Task: estimate the DFT-HSE06 result for ZnEr2BaO5 (No. 62).
Answer: atomic volume 13 Å³ per atom
Measurements on it find a volume of 13.72 Å³/atom (diffraction).

Q: What does r2SCANh give for LaB4 (No. 127)?
A: The atomic volume is 11 Å³ per atom.
As measured, it has a volume of 11.21 Å³/atom (diffraction).

Task: estimate the vdW-DF3-opt2 result for hexagonal Laves phase Ru2Gd.
Answer: atomic volume 18 Å³ per atom

Q: What does r2SCANh give for CsCl-type CdTm (No. 221)?
A: The atomic volume is 25 Å³ per atom.
In the lab, CdTm (Pm-3m) shows a volume of 24.21 Å³/atom (diffraction).

Q: What does DFT-r2SCAN give for K2ZnSn2Se6 (P4/ncc)?
A: The atomic volume is 31 Å³ per atom.
In experiments on it, the volume is 29.55 Å³/atom (293 K, diffraction).

Task: estimate the DFT-PBE result for sphalerite (ZnS).
Answer: atomic volume 20 Å³ per atom
Measurements on it find a volume of 20.51 Å³/atom (diffraction).

Q: What does DFT-HSE06 give for gray tin (Sn)?
A: The atomic volume is 35 Å³ per atom.
In the lab, it shows a volume of 34.19 Å³/atom (diffraction).

Task: estimate the HSEsol result for half-Heusler NiYSb.
Answer: atomic volume 20 Å³ per atom
In the lab, it shows a volume of 20.96 Å³/atom (diffraction).